Zn-In compound ZnIn (space group C2/m, No. 12) by PBE => volume per atom 21.6 Å³/atom
Ni2Ge (space group Pnma) by PET-OMat-S (machine-learned potential) => volume per atom 11.9 Å³/atom
chalcopyrite copper indium sulfide (space group I-42d, No. 122) by WC => volume per atom 21.2 Å³/atom [observed: volume 21.22 Å³/atom (diffraction)]
Cr4Pb2O9F2 (space group C2/m) by PBE+U => volume per atom 12.2 Å³/atom